With PBEsol+D3(BJ), we obtain for N_O (6-fold site) in Mg2H2O3 (space group P-3m1, no. 164) (1 of 12 replaced) a net spin moment of the cell of 1 μB and a largest spin moment on one atom of 0.276 μB. Calculations on α-Sn (space group Fd-3m) with r²SCAN yield a volume of 35.3 Å³/atom. In experiments on it, the volume is 34.19 Å³/atom (diffraction). With vdW-DF-cx, we obtain for the (100) surface plane of hafnia (space group P42/nmc, no. 137) (film 3.6 angstroms in thickness) a computed band gap of 3.88 eV. Experiment gives bulk HfO2 (phase not stated) a band gap of 5.8 eV. With PET-OMat-S (machine-learned potential), we obtain for Ga6N5P (space group Cm, no. 8) a formation energy of -0.37 eV/atom. Calculations on the (010) surface plane of ordered NbAs0.5P0.5 (space group Imm2, no. 44) (film 5.2 angstroms in thickness) with PBE yield a density of states within about 0.2 eV of the Fermi level of 0.942 states/eV per atom. With LAK, we obtain for the (10-10) surface of wurtzite MgS (space group P63mc) (3.5 Å film) an ionization energy of 6.65 eV. With PBE, we obtain for ordered Sc0.5Al0.5N (space group P4/mmm, no. 123) (remark: doubtful: it includes the strain energy of another functional's geometry) an energy of mixing from ScN and AlN in the Fm-3m structure of 186.5 meV/atom. With LDA, we obtain for a freestanding sheet of BiSbSeTe2 (space group R3m, no. 160) (layer number N = 1) a computed smallest direct gap of 1.021 eV.